We ran r2SCAN+rVV10 on Cu3Ta14S24 (No. 1) and found that its formation energy from the elements is -1.18 eV atom⁻¹.

When KInO2 (No. 166) (gap: HSE06, wavelength: 589, thickness: 500) is calculated with r2SCAN with independent particles and HSE06's gap, where absorption reaches 1 per μm (remark: by direct transitions alone, 0.39 eV above the indirect gap), the absorption onset (α = 1 μm⁻¹) is 4.12 eV.

When Pb6GeO8 (No. 216) is calculated with HSE06, the computed minimum direct band gap is 3.45 eV.

We ran r2SCAN+rVV10 on NaSc3Se4 (No. 166) and found that its D_calc is 4.61 g/cm3, its atomisation energy per atom is 4.92 eV atom⁻¹ and its density of states at the Fermi level is 0.448 per eV per atom.

When the (10-1) surface plane of Ba2B10O17 (No. 2) is calculated with r²SCAN, the energy change upon H2O adsorption on a metal or metalloid ion is -1.12 eV, the energy change upon NH3 adsorption on a metal or metalloid ion is -0.86 eV and the relative energy of adsorption ΔEad(H2O) − ΔEad(NH3) at a surface metal or metalloid ion is -0.26 eV.

We ran r²SCAN on the (112) surface plane of LaPr3 (No. 139) and found that its work function Φ is 3.17 eV.

We ran r²SCAN on the (021) surface plane of Ti5Ir (No. 65) and found that its work function Φ is 3.51 eV.

We ran r²SCAN on BaGa2SiS6 (P1) and found that its computed band gap is 3.25 eV. In the lab, BaGa2SiS6 (alloy, R3) shows a band gap of 3.75 eV.